formula, space group, system, theory, remark, volume [Å3/atom], measured
Sc5MnPd4, P4/mmm, spins alternating (110) planes, DFT-PBEsol, -, 17, -
AgInSeTe, "R3m, No. 160", -, TM, -, 31, -
La3Ag3Si2Ge, "P-62m, No. 189", -, DFT-PBEsol, -, 22, -
Mg3PN3, P63/mmc, -, DFT-r2SCAN, -, 13, -
GaInS2, "R-3m, No. 166", -, PET-MAD-S 1.6 (machine-learned potential), -, 21, -
KBaBi, F-43m, -, DFT-r2SCAN, -, 49, -
PuF3, P63/mmc, +1.6% uniaxial strain along [11-20], DFT-PBEsol, -, 13, -
Al5N3PAs, "R3m, No. 160", -, DFT-PBEsol, -, 14, -
SrCaSnPbTe4, "P2/m, No. 10", -, PET-MAD-S 1.6 (machine-learned potential), -, 34, -
LiTiSe2, "P-3m1, No. 164", at 4 gigapascals, DFT-PBEsol, -, 17, -
Mn5Os, "Amm2, No. 38", -, r2SCAN+rVV10, -, 11, -
K2O (potassium oxide), "Pnma, No. 62", -, BEEF-vdW, -, 22, K2O (Fm-3m): volume = 22.22 Å³/atom (diffraction)
SC16 gallium arsenide, -, -1% uniaxial deformation along [110], bond-order (force field), -, 21, unstrained GaAs (F-43m): volume = 22.59 Å³/atom (diffraction)
IrNiCu2Ag3, "Cm, No. 8", -, DFT-r2SCAN, -, 14, -
InCuFe2S4, I-42m, +1.5% biaxial strain in the (001) plane, SevenNet-0 (machine-learned potential), -, 21, -
cubic niobium-tin, -, -, DFT-r2SCAN, -, 19, volume = 18.42 Å³/atom (diffraction)
Pb3HgTe4, "P-1, No. 2", ordered variant in C2/m, GFN1-xTB (tight binding), -, 29, -
α-TiAu, -, -0.8% uniaxial deformation along [001], DFT (LDA), -, 16, unstrained TiAu (Pm-3m): volume = 17.23 Å³/atom (diffraction)
CClF3 (chlorotrifluoromethane), "Cmc21, No. 36", at 4 gigapascals, HSE06+D3, -, 13, -
C14H24Si2, C2/m, -, r2SCAN+D3(BJ), doubtful: two programs disagree under rVV10, 9, "volume = 10.27 Å³/atom (173 K, diffraction)"
C4N5Se3, "P-1, No. 2", at 4.5 gigapascals, DFT (LDA), -, 12, -
K4Li2AlGaP4, "I222, No. 23", -, MACE-MPA-0+D3(BJ) (machine-learned potential), -, 22, -
Hg2Li2SrP2, R-3m, -, rMS-RPBEl, -, 21, -
Be2HgZn2Se5, R3m, -1.5% uniaxial strain along [11-20], DFT-r2SCAN, -, 22, -